Computed values

[DFT-PBEsol] Ge3Si7 in R3m, -1% biaxial strain in the (0001) plane: lattice parameter a = 3.850 angstrom, length of lattice vector c = 47.81 angstrom, crystal density = 3.364 g cm⁻³, ⟨dNN⟩ = 2.362 angstrom, shortest center-to-vertex distance in the Ge coordination polyhedron = 2.370 angstrom, longest center-to-vertex distance in the Ge coordination polyhedron = 2.444 angstrom
[DFT-r2SCAN] NaBiZr2O6 in P4mm: volume per atom = 14 A^3/atom
[Tersoff (force field)] ordered Ge0.125Si0.875 in Pmm2, at 2 GPa (remark: without LO-TO splitting): top zone-centre optical mode = 546 cm^-1
[DFT-PBEsol] wurtzite gallium mononitride in P63mc, +1.6% biaxial strain in the (11-20) plane: lattice parameter a = 3.213 angstrom, length of lattice vector c = 5.268 angstrom, crystal density = 5.979 g cm⁻³, ⟨dNN⟩ = 1.955 angstrom, shortest center-to-vertex distance in the N coordination polyhedron = 1.955 angstrom, longest center-to-vertex distance in the N coordination polyhedron = 1.975 angstrom [experiment: unstrained GaN (P63mc): density = 6.15 g/cm³ (298 K); unstrained GaN (wurtzite, P63mc): a = 3.189, c = 5.186 Å (quoted experimental value)]
[optB86b-vdW] rock-salt ScN in Fm-3m: N(E) within ~0.2 eV of EF = 0.023 states/eV per atom, Voigt–Reuss–Hill shear modulus = 164.4 GPa, E_VRH = 390.9 GPa, C11 = 422.5 GPa, C12 = 103.3 GPa, C44 = 167.6 GPa
[PBEsol0] Bi2FeAlO6 in R3 (remark: not the ground state): calculated bandgap energy = 3.9 eV
[GFN1-xTB (tight binding)] NaAg3I4 in P-43m, +0.75% biaxial strain in the (001) plane: me* = 0.27 m0
[SevenNet-l3i5 (machine-learned potential)] SnSi3O8 in Immm (remark: without LO-TO splitting): top zone-centre optical mode = 880 cm^-1